Simulation summary

Measurements on Cd (phase not stated) find a mean surface energy of 0.67 J/m² (573 K). With PW91, we obtain for the (111) surface of Cd (Fm-3m) (7.6 Å film) (remark: doubtful: it includes the strain energy of another functional's geometry) an E$_{surf}$ of 0.2 J m-2.
Calculations on monoclinic MgZn$_2$Cd$_3$O$_6$ (Cm) with SevenNet-0 (machine-learned potential) yield an average volume per atom of 15 Å^3/atom.
With DFT-PBE, we obtain for 6H-GeC a lattice parameter a of 3.263 angstrom and a lattice parameter c of 16.02 angstrom.
In experiments on ZrO2 (phase not stated), the electron affinity is 2.07 eV. With DFT-PBEsol, we obtain for the (010) surface of monoclinic ZrO2 (P21/c) (10.4 Å film) an EA of 1.5 eV.
With r2SCAN+D3(BJ), we obtain for a sheet of WSSe (P-3m1) (1 layer) a cleavage energy E$_{cl}$ of 0.5 J m-2.
Calculations on W substituting for Ta in TaNbCo6 (P4/mmm) (1 in 4) with DFT-PBE yield a ΔE$_{sub}$ of 0.6 eV.
Calculations on a neutral Nb vacancy (next to 4 As and 2 P) in TaNbAsP (Cm) (36-atom cell, from the pure elements) with DFT-PBE (remark: doubtful: it includes the strain energy of another functional's geometry) yield a formation enthalpy of 3.2 eV.
When MnP4 (P-1) is measured, a = 5.861, b = 5.104, c = 5.836 Å (diffraction, on the paper's own axes) and the density is 4.065 g/cm³ (triclinic 2-layer (2L), 298 K, X-ray density). Calculations on 2-MnP$_4$ with DFT-PBE yield a lattice parameter a of 5.108 angstrom, a b lattice parameter of 5.833 angstrom, a lattice parameter c of 5.863 angstrom, a mass per unit volume of 4.062 g/cm³, a ⟨d$_{NN}$⟩ of 2.216 angstrom and a shortest interatomic distance of 2.190 angstrom.
Calculations on a neutral rubidium interstitial (Rb$_{i}$) in cubic CsRb$_3$H$_4$ (Pm-3m) (32-atom cell, from the pure elements) with SCAN (remark: doubtful: it includes the strain energy of another functional's geometry) yield a formation enthalpy of 2.3 eV.
With HSE06@PBE, we obtain for triclinic SnGeSi$_4$ (P-1) a theoretical widest DOS gap near the Fermi level E$_F$ of 0.980 eV and a theoretical E$_{gap}$ (HOMO-LUMO) of 0.980 eV.
With DFT (LDA), we obtain for a germanium-on-boron substitution (Ge$_{B}$) in tetragonal Zn$_2$BVAs$_4$ (I-4) (1 in 4) (remark: doubtful: the moment doesn't fit the electron count, so bands are partly filled on this k-mesh) a cell spin magnetic moment of 0.851 μ_B and a maximum local spin moment of 0.287 μ_B.
Calculations on monoclinic Pt$_4$Ni$_3$ (Cm) with DFT-PBEsol yield an electronic density of states near the Fermi level (within about 0.4 eV) of 1.455 states/eV per atom, a spin polarization near the Fermi level of -39.67 % and a maximum local spin moment of 0.771 μ_B.